DFT results

[r2SCAN+rVV10] orthorhombic ordered W₀.₅Mo₀.₅Se₂ (Pmma, #51), isolated sheet, layer count 2: E_vac − E_VBM = 5.23 eV
[DFT (PBE)] monoclinic NbTaO₅(0 1 0) (Cm, #8), t_film = 5.8 Å: E_vac − E_VBM = 6.23 eV
[PBEsol+D3(BJ)] monoclinic Al₆As₄SbP(0 1 0) (Cm, #8), t_film = 6.1 Å: E_vac − E_VBM = 5.14 eV
[DFT (PBEsol)] orthorhombic Ba₅P₄(0 0 1) (Pnma, #62), t_film = 8.4 Å: E_vac − E_VBM = 2.20 eV
[HSE06@PBE] ZnHg₂Te₃, slab model of the (010) surface, parent-cubic {110} orientation, thickness of about 13 Å, with replacement of the outermost tellurium by sulfur: E_vac − E_VBM = 5.41 eV
[rVV10] MoSTe (Cm), sheet, 2 layers (remark: doubtful): E_vac − E_VBM = 5.48 eV
[PBE+U] 2-MnP₄(0 0 1), t_film = 9.8 Å (remark: doubtful): E_vac − E_VBM = 5.33 eV
[PBE+D3(BJ)] monoclinic ScSbSTe₂ (Cm, #8), isolated sheet, 1 ML (remark: doubtful): E_vac − E_VBM = 5.00 eV
[HSE06 hybrid DFT] SrTe, slab model of the (110) surface, ~9 Å thick, outermost Sr replaced by Ba: E_vac − E_VBM = 4.38 eV
[r2SCAN meta-GGA] galena (PbS) (Fm-3m, #225), (0 0 1) slab, t_film = 12.0 Å: E_vac − E_VBM = 4.67 eV; vs measured: PbS (Fm-3m): ionisation energy = 5 eV (photoemission threshold)
[DFT (PBEsol)] rhombohedral ordered Hg₀.₄Zn₀.₆S(11-20) (R3m, #160), t_film = 3.9 Å: E_vac − E_VBM = 5.90 eV
[DFT (PBE)] alpha-HfNBr, isolated sheet, layer count 2: E_vac − E_VBM = 6.09 eV
[HSE06@PBE] rhombohedral Sb₂S₃ (R-3m, #166), isolated sheet, layer count 2: E_vac − E_VBM = 5.78 eV
[DFT (PBE)] zinc-blende Si₀.₅Ge₀.₅(1 1 0), H-terminated 4.0 Å slab: E_vac − E_VBM = 5.04 eV
[r2SCAN meta-GGA] wurtzite InN(10-10) (P6₃mc, #186), t_film = 9.3 Å: E_vac − E_VBM = 5.22 eV
[HSE03] TiCdBrCl₅, isolated sheet: E_vac − E_VBM = 8.22 eV
[DFT-LDA] wurtzite MgS(10-10), t_film = 3.5 Å: E_vac − E_VBM = 6.60 eV
[PBEsol+D3(BJ)] SiO2, (0001) film, about 7 Å thick, with S for the outermost O: E_vac − E_VBM = 7.13 eV
[PBE+D3] orthorhombic AlGaInSb₃(1 0 0) (Imm2, #44), t_film = 11.1 Å: E_vac − E_VBM = 4.55 eV
[r2SCAN+D3(BJ)] orthorhombic AlGaTlP₃(0 1 0) (Imm2, #44), t_film = 8.0 Å: E_vac − E_VBM = 5.41 eV
[DFT (PBEsol)] tetragonal ordered Cs₀.₅K₀.₅F(1 1 0) (P4/mmm, #123), t_film = 11.4 Å: E_vac − E_VBM = 5.29 eV
[BLYP+D3(BJ)] ilmenite-type MgSnO3 (R-3), (0001) surface, 14.3 Å film: E_vac − E_VBM = 5.77 eV
[DFT (PBEsol)] cubic Cu₂O(1 1 1) (Pn-3m, #224), t_film = 4.9 Å: E_vac − E_VBM = 5.25 eV; vs measured: ionisation energy = 5.78 eV ((111) face, 90 K, 6 eV laser photoemission)
[HSE06@PBE] monoclinic Sn₂ZrHfS₈ (Pm, #6), isolated sheet, layer count 2: E_vac − E_VBM = 7.19 eV